First-principles data

Calculations on KLaNb2O6 (space group P4/mmm) with MACE-MPA-0 (machine-learned potential) (remark: without LO-TO splitting) yield a highest Γ-point phonon frequency of 560 cm-1.
Calculations on TiO2 (space group P6222, #180) with r²SCAN (remark: without LO-TO splitting) yield a highest Γ-point phonon frequency of 990 cm-1. Measurements on TiO2 (rutile, P42/mnm) find a highest zone-centre phonon of 826 cm⁻¹ (B2g, highest Raman-active mode).
Calculations on an atomically thin sheet of WMoS2Se2 (+1.6% biaxial strain in its plane) with Stillinger-Weber (force field) (remark: without LO-TO splitting) yield a highest Γ-point phonon frequency of 485 cm-1.
Calculations on TaNbN2 (space group P4/mmm) with PET-OMat-S (machine-learned potential) (remark: without LO-TO splitting) yield a highest Γ-point phonon frequency of 432 cm-1.
Calculations on LiInTa2N4 (space group I-4m2, #119) with PET-MAD-S 1.6 (machine-learned potential) (remark: without LO-TO splitting) yield a highest Γ-point phonon frequency of 638 cm-1.
Calculations on NbWS4 (space group P-6m2, #187) (-0.5% biaxial strain in the (0001) plane) with GFN1-xTB (tight binding) (remark: without LO-TO splitting) yield a highest Γ-point phonon frequency of 437 cm-1.
Calculations on SrZrAs2 (space group R-3m, #166) with PBE (remark: without LO-TO splitting) yield a highest Γ-point phonon frequency of 200 cm-1.
Calculations on WSiO4 (space group P-421m, #113) with PBE (remark: without LO-TO splitting) yield a highest Γ-point phonon frequency of 847 cm-1.
Calculations on In4B2P3Sb2As (space group Cm) with PET-OMAD-S (machine-learned potential) (remark: without LO-TO splitting) yield a highest Γ-point phonon frequency of 762 cm-1.
With MACE-MPA-0 (machine-learned potential), we obtain for Nb5O12 (space group C2, #5) (remark: doubtful: it relaxed to a cell whose proportions differ from the given one's by over 8%; without LO-TO splitting) a highest Γ-point phonon frequency of 798 cm-1.
Calculations on InB4P5 (space group Cm) with PET-OMat-S (machine-learned potential) (remark: without LO-TO splitting) yield a highest Γ-point phonon frequency of 734 cm-1.
With PBEsol, we obtain for Pb3CdSeTe3 (space group Pmmm, #47) (-1.2% uniaxial strain along [010]) (remark: without LO-TO splitting) a highest Γ-point phonon frequency of 125 cm-1.
With PBE+D3, we obtain for zinc-blende InSb (space group F-43m, #216) (remark: without LO-TO splitting) a highest Γ-point phonon frequency of 170 cm-1. In the lab, InSb (F-43m) shows a highest zone-centre phonon of 180 cm⁻¹ (zinc blende, Raman spectroscopy).
Calculations on TaWSi2C4 (space group P3m1, #156) with PET-OMat-S (machine-learned potential) (remark: without LO-TO splitting) yield a highest Γ-point phonon frequency of 762 cm-1.
Calculations on ordered GaTe0.5Se0.5 (space group P-6m2, #187) (at 4 GPa) with PBE+D3(BJ) (remark: without LO-TO splitting) yield a highest Γ-point phonon frequency of 313 cm-1.
Calculations on InAgTi2O6 (space group I-42m) with PBE (remark: without LO-TO splitting) yield a highest Γ-point phonon frequency of 765 cm-1.
Calculations on HfZrN2 (space group P-6m2) with PBE (remark: without LO-TO splitting) yield a highest Γ-point phonon frequency of 632 cm-1.
Calculations on Ba3LaBi2 (space group Immm, #71) with PBEsol (remark: without LO-TO splitting) yield a highest Γ-point phonon frequency of 95 cm-1.
Calculations on ZrCo3B2 (space group P6/mmm, #191) (+2% uniaxial strain along [11-20]) with PET-OMAD-S (machine-learned potential) (remark: without LO-TO splitting) yield a highest Γ-point phonon frequency of 657 cm-1.
Calculations on Li2GeO3 (space group Cmc21, #36) (+1% biaxial strain in the (010) plane, other dimensions held) with PBE (remark: without LO-TO splitting) yield a highest Γ-point phonon frequency of 757 cm-1.
With r²SCAN, we obtain for cubic perovskite SrTaO3 (space group Pm-3m, #221) (remark: without LO-TO splitting) a highest Γ-point phonon frequency of 631 cm-1.
With PBEsol, we obtain for Zr2GeSiS2 (space group P-4m2, #115) (remark: without LO-TO splitting) a highest Γ-point phonon frequency of 325 cm-1.
With r²SCAN, we obtain for C-type La2O3 (+2.4% biaxial strain in the (111) plane) (remark: without LO-TO splitting) a highest Γ-point phonon frequency of 508 cm-1. In the lab, unstrained La2O3 (P-3m1) shows a highest zone-centre phonon of 408 cm⁻¹ (single crystal, Raman spectroscopy).
With PBEsol, we obtain for KBe2BO3F2 (space group R-3c, #167) (remark: without LO-TO splitting) a highest Γ-point phonon frequency of 1298 cm-1.
With PBE, we obtain for MgZnSe2 (space group R3m) (remark: without LO-TO splitting) a highest Γ-point phonon frequency of 283 cm-1.
With MACE-MPA-0 (machine-learned potential), we obtain for In3PAs2 (space group Pmm2) (+2% biaxial strain in the (001) plane, other dimensions held) (remark: without LO-TO splitting) a highest Γ-point phonon frequency of 294 cm-1.
With PET-OMat-S (machine-learned potential), we obtain for NdIrGe3 (space group I4mm, #107) (remark: without LO-TO splitting) a highest Γ-point phonon frequency of 254 cm-1.
With Tersoff (force field), we obtain for GeSi2 (space group Imm2) (+1.6% biaxial strain in the (001) plane, other dimensions held) (remark: without LO-TO splitting) a highest Γ-point phonon frequency of 491 cm-1.
With MACE-MPA-0 (machine-learned potential), we obtain for Hg2NaAlAs2 (space group Ibam, #72) (remark: without LO-TO splitting) a highest Γ-point phonon frequency of 310 cm-1.
Calculations on NaSbSeTe (space group R3m, #160) with PBEsol (remark: without LO-TO splitting) yield a highest Γ-point phonon frequency of 178 cm-1.
With PBEsol, we obtain for ordered Cd0.5Zn0.5S (space group P3m1, #156) (on the lattice of CdZnSe2) (remark: without LO-TO splitting) a highest Γ-point phonon frequency of 264 cm-1.
With r²SCAN, we obtain for ThTe2 (space group Pnma, #62) (remark: without LO-TO splitting) a highest Γ-point phonon frequency of 151 cm-1.